Q: What does rigid-ion Morse (force field) give for barium erbium oxide (Ba2Er2O5) (C2/m, monoclinic) (+0.75% biaxial strain in the (010) plane)?
A: The atomic volume is 17.1 Å³ per atom.

Q: What does r2SCAN-L give for YCu2Al3 intermetallic (P6/mmm, hexagonal) (+1.5% shear strain between [0001] and [11-20])?
A: The mean density of states in a window of roughly ±0.2 eV centred on EF is 0.247 states/eV per atom, the strain energy is 0.952 meV atom⁻¹ and the τ_shear is 1.236 GPa.

Experimentally, unstrained BN (F-43m) has a volume of 5.91 Å³/atom (diffraction).
Q: What does r²SCAN give for c-boron nitride (+2.4% uniaxial strain along [001])?
A: The atomic volume is 6.0 Å³ per atom.

Task: estimate the WC result for ZrPdAl intermetallic (P6_3/mmc, hexagonal) (on the lattice of ZrNiAl).
Answer: mean density of states in a window of roughly ±0.2 eV centred on EF 0.425 states/eV per atom

Task: estimate the PBEsol result for LaPt4Pd intermetallic (P-6m2, hexagonal).
Answer: minimum optical phonon frequency ω_min at the Γ point (imaginary modes negative) 40.67 cm-1, phonon-limited basal-plane resistivity at 300 K 30.49 μΩ cm, ρph(300 K) along c 16.72 μΩ cm, λe-ph 0.404 and electron MFP at 300 K 5.085 nm

Task: estimate the SOGGA result for Hg5SSeTe3 (R3m, rhombohedral) (+1% uniaxial strain along [0001]).
Answer: minimum optical phonon frequency ω_min at the Γ point (imaginary modes negative) 15.37 cm-1

Task: estimate the r²SCAN result for Pb2SiS4 (P21/m) (remark: without LO-TO splitting).
Answer: maximum zone-center phonon frequency (no LO-TO splitting) 539 cm-1

Task: estimate the r2SCANh result for AlBN2 (Pmc21) (+1% biaxial strain in the (001) plane, other dimensions held).
Answer: calculated direct gap Eg,dir 5.856 eV

Q: What does r²SCAN give for Cd6HfO8 (Fm-3m) (on the lattice of Ca6HfO8) (remark: doubtful)?
A: The static εr is 18.8.

Q: What does r²SCAN give for ZnZr3N4 (I4/mmm) (on the lattice of MgZr3N4)?
A: The phonon-limited basal-plane resistivity at 300 K is 25.56 μΩ cm, the ρph(300 K) along c is 66.97 μΩ cm, the λe-ph is 0.812 and the electron MFP at 300 K is 4.163 nm.

Task: estimate the MACE-MPA-0 (machine-learned potential) result for FeCo5Al3Si3 (Imm2).
Answer: transverse sound velocity vt of the polycrystalline aggregate 4.198 km/s and ΘD (elastic) 630.8 K

Task: estimate the r2SCAN0 result for Sb2Se2Te (R3m) (+1% uniaxial strain along [0001], other dimensions held) (remark: doubtful: the step to a band edge, which was taken from another method's bands, may not hold here).
Answer: calculated band gap Eg 0.95 eV

Q: What does LDA give for ordered Sn0.375Si0.125Ge0.5 (Cm, monoclinic)?
A: The atomic volume is 25.6 Å³ per atom.

Task: estimate the rMS-RPBEl result for In2NiCu intermetallic (P4/mmm, tetragonal).
Answer: atomic volume 15.9 Å³ per atom

Task: estimate the PBEsol result for LuSbO3 (R3m).
Answer: mean high-frequency relative permittivity 4.208, directionally averaged long-wavelength refractive index 2.051 and birefringence Δn (ne − no) -0.073

Q: What does AM05+U give for Cu3NbSe3Te (R3m)?
A: The atomic volume is 23.5 Å³ per atom.

Q: What does AM05 give for CsTlIn2Cl4 (P2/m) (remark: doubtful)?
A: The reciprocal of the direction-averaged inverse hole effective mass is 1.320 mₑ.

Q: What does LDA give for tantalum zirconium vanadium nitride (Ta2Zr2VN5) (P-6m2, hexagonal)?
A: The mean density of states in a window of roughly ±0.2 eV centred on EF is 0.414 states/eV per atom.

Q: What does HSE06 give for HgAl4As4Se (R3m, rhombohedral) (on the lattice of HgGa4As4Se) (remark: without LO-TO splitting)?
A: The maximum zone-center phonon frequency (no LO-TO splitting) is 395 cm-1.

Q: What does SevenNet-l3i5 (machine-learned potential) give for La2Rh4NiPdB2 (I4/mmm)?
A: The atomic volume is 15.6 Å³ per atom.

Task: estimate the HLE17 result for tungsten vanadium sulfide (WV3S8) (P-6m2, hexagonal) (on the lattice of WMo3S8).
Answer: mean density of states in a window of roughly ±0.4 eV centred on EF 0.137 states/eV per atom, spin polarization ratio near the Fermi energy 73.22 % and maximum spin magnetic moment on a single atom 1.423 Bohr magnetons

As measured, unstrained LuTaO4 (M'-type fergusonite, P2/a, P2/c) has a static permittivity of 16.2 (ceramic, 300 K, infrared reflectivity fit).
Task: estimate the r²SCAN result for fergusonite lutetium orthotantalate (C2/c, monoclinic) (-2.4% biaxial strain in the (001) plane, other dimensions held).
Answer: static εr 17.5

Task: estimate the LDA result for In4P2AsSb (P3m1, trigonal).
Answer: atomic volume 27.7 Å³ per atom

Q: What does r²SCAN give for potassium lutetium telluride (KLuTe2) (R-3m, rhombohedral)?
A: The unit-cell edge length a is 4.415 Å, the c lattice constant is 24.49 Å, the calculated density is 5.655 g/cm3, the mean nearest-neighbour (NN) spacing is 3.165 Å and the mean nearest-neighbour (NN) distance of lutetium for a coordination number of 6 is 3.052 Å.

Q: What does PET-OMat-S (machine-learned potential) give for Sr2ZnAl intermetallic (R3m, rhombohedral)?
A: The bulk modulus B0 is 24 GPa.

Measurements on unstrained InTe (tetragonal TlSe-type, I4/mcm) find a band gap of 0.4 eV (77 K, scanning tunnelling spectroscopy).
Q: What does HSE06 give for InTe (Fm-3m) (+1.2% biaxial strain in the (111) plane)?
A: The calculated band gap Eg is 0.00 eV.

Q: What does HISS give for RuPtZnAl intermetallic (F-43m, cubic)?
A: The minimum optical phonon frequency ω_min at the Γ point (imaginary modes negative) is 188.8 cm-1.

Task: estimate the HISS+SOC result for CaRu2GeP (I4mm, tetragonal).
Answer: atomic volume 16.6 Å³ per atom

Task: estimate the r²SCAN result for strontium zinc cadmium oxide (Sr2Zn3CdO6) (C2, monoclinic).
Answer: formation energy from the elements -1.96 eV/atom

Task: estimate the M08-SO result for Sc3Y2Al2N7 (R-3m).
Answer: calculated band gap Eg 3.75 eV

Task: estimate the vdW-DF-cx result for titanium vanadium carbide (Ti2VC) (P6_3/mmc, hexagonal).
Answer: formation energy from the elements -0.37 eV/atom

Task: estimate the PBEsol result for MgHfIrZn intermetallic (F-43m, cubic).
Answer: ΘD (elastic) 276.2 K